At the r2SCAN level, W15TaB16 (space group C2) shows a volume of 10.4 Å³ per atom.

According to r2SCAN, InNaSi2O6 clinopyroxene has a volume of 11.7 Å³ per atom. Measurements on InNaSi2O6 (C2/c) find a volume of 11.59 Å³/atom (diffraction).

At the r2SCAN level, CoSc3Sb2 (space group Pnma) shows a volume of 21.3 Å³ per atom.

According to r2SCAN, Nb2BaRb2O7 (space group I4/mmm) has a volume of 15.5 Å³ per atom.